Computed values

## AlW (space group P3m1, no. 156)
r²SCAN results
length of lattice vector a: 2.817 Å
lattice parameter c: 13.70 Å
ρ: 11.16 g/cm3
avg. NN distance r_NN: 2.763 Å

## Sn5SSeTe3 (space group I4mm, no. 107)
LDA results
ΔE_f: -0.38 eV/atom

## cubic perovskite LaAlO3, +2% uniaxial strain along [110], other dimensions held
HSE06@PBE results
calculated min. direct gap: 5.133 eV
measured: unstrained LaAlO3 (R-3c): band gap 5.6 eV (single crystal, optical measurement)

## SiGa (space group F-43m, no. 216)
GGA-PBEsol results
near-Fermi-level density of states (DOS, window half-width ≈ 0.2 eV): 0.576 states/eV per atom
mean Fermi speed: 7.724 10⁵ m/s
c11: 61.17 GPa
c12: 66.54 GPa
c44: -1.25 GPa

## KFeP3O9 (space group R3)
PBE+U results
length of lattice vector a: 10.51 Å
lattice parameter c: 7.073 Å

## Pb2Sn2S2TeSe (space group Pmm2), +3% biaxial strain in the (001) plane, other dimensions held
WC results
calculated band gap: 0.00 eV

## Ti3VC2N2 (space group Cm, no. 8), -3.6% biaxial strain in the (001) plane, other dimensions held
GGA-PBEsol results
avg. NN distance r_NN: 2.024 Å
min. V–1NN distance: 1.998 Å
first-shell V bond distance (max.): 2.123 Å

## KLiHI (space group P4mm, no. 99), -1.5% biaxial strain in the (100) plane
HSE06@PBE results
calculated band gap: 4.73 eV